Calculated properties

At the DFT-LDA level, Zr₃MoN₄ (space group Cmmm) (under uniaxial strain of +1.5% in the [010] direction) shows an average DOS within approximately ±0.2 eV of the Fermi level of 0.310 states/eV per atom. According to DFT (PBEsol), Sc2O3 (space group R-3c) has a lowest optical-branch frequency at the BZ center (negative for an imaginary mode) of 204.4 1/cm. At the vdW-DF-cx level, 2H-stannic sulfide (+5.4% [1-100]/[0001] shear strain) (remark: without LO-TO splitting) shows an ω_max(Γ) of 330 1/cm. Experiment gives unstrained SnS2 (P-3m1) a highest zone-centre phonon of 339 cm⁻¹ (single crystal, room-temperature far-infrared reflectivity). At the DFT (PBEsol) level, Sr₂ZrHfO₆ (space group Fm-3m) shows a ΔH_f of -3.42 eV per atom. According to PET-OMAD-S (machine-learned potential), Ca₃GeS (space group Pm-3m) has a bulk modulus of 39 GPa. According to DFT-LDA, WPCl (space group P-6m2) has an average DOS within approximately ±0.2 eV of the Fermi level of 0.665 states/eV per atom, a polycrystalline shear modulus in the Voigt-Reuss-Hill approximation of 42.63 GPa, a Hill-averaged Young's modulus of 107.7 GPa, a single-crystal elastic constant C11 of 185.9 GPa, a single-crystal elastic constant C12 of 69.27 GPa and a single-crystal elastic constant C13 of 44.08 GPa. At the WC+SOC level, TaVCo6 (space group P-6m2) (at 12 GPa) shows an average DOS within approximately ±0.2 eV of the Fermi level of 0.857 states/eV per atom. At the DFT (PBE) level, 4H-SiC (space group P63mc) (+2.4% biaxial strain in the (0001) plane, other dimensions held) shows an ε_s of 10.8. As measured, unstrained SiC (4H, P63mc) has a static permittivity of 9.7 (300 K). According to DFT (PBEsol), chalcopyrite AISe (space group I-42d) (+2% (001) biaxial strain, out-of-plane dimension fixed) has a lowest optical-branch frequency at the BZ center (negative for an imaginary mode) of 32.39 1/cm. At the DFT (r2SCAN) level, Y₂ScGaN₄ (space group R3m) shows a CBM effective mass of 0.33 m0. At the PET-OMAD-S (machine-learned potential) level, ZrTiSi2 (space group P-6m2) shows a single-crystal elastic constant C44 of 117.9 GPa, a VRH Poisson's ratio of 0.273, a polycrystalline longitudinal sound velocity of 6.738 km s⁻¹, a shear sound speed (polycrystalline) of 3.765 km s⁻¹ and a Debye temperature Θ_D from the average sound velocity of 480.8 K. According to PBE+D3(BJ), In₄P₃As (space group Amm2) has a ΔH_f of -0.19 eV per atom. At the DFT (PBEsol) level, CdZn3S4 (space group Amm2) (remark: without LO-TO splitting) shows an ω_max(Γ) of 347 1/cm. At the GFN1-xTB (tight binding) level, TaMo₃S₆Se₂ (space group Pm) shows an average DOS within approximately ±0.4 eV of the Fermi level of 0.273 states/eV per atom. According to HSE06@PBE, Si₅GeN₈ (space group Pm) (under uniaxial strain of +3% in the [100] direction) has a theoretical lowest direct bandgap of 5.537 eV. According to DFT (PBE), SnSiSe₄ (space group C2) (-1.5% (010) biaxial strain) (remark: doubtful) has a hole eff. mass (directional harmonic avg.) of 1.095 m0.